GGA-PBE predicts that KSe₄Cl (F4̄3m) (at p = 4.5 GPa) has a volume of 35 Å³ per atom.
GGA-PBE gives Pd₄S₅F₃ (Imm2) (at p = 12 GPa) a volume of 15 Å³ per atom.
vdW-DF-C09 gives ScBN₂ (R3m) a volume of 10 Å³ per atom.
Stillinger-Weber (force field) predicts that Zn3S2Se (Imm2) has a volume of 21 Å³ per atom.
PET-OMAD-S (machine-learned potential) predicts that Ag₂Na₂Cl₃Br (Pmm2) (+0.8% (001) biaxial strain) has a volume of 22 Å³ per atom.
GGA-PBEsol gives ordered Zr₀.₅Ti₀.₅O₂ (P4̄m2) a volume of 10 Å³ per atom.
Tersoff (force field) gives orthorhombic tridymite (SiO2) (C2221) (-1% biaxial strain in the (001) plane) a volume of 16 Å³ per atom. In experiments on unstrained SiO2 (C2221), the volume is 15.08 Å³/atom (diffraction).
MACE-MPA-0 (machine-learned potential) predicts that ZrVN₂ (P4/mmm) has a volume of 11 Å³ per atom.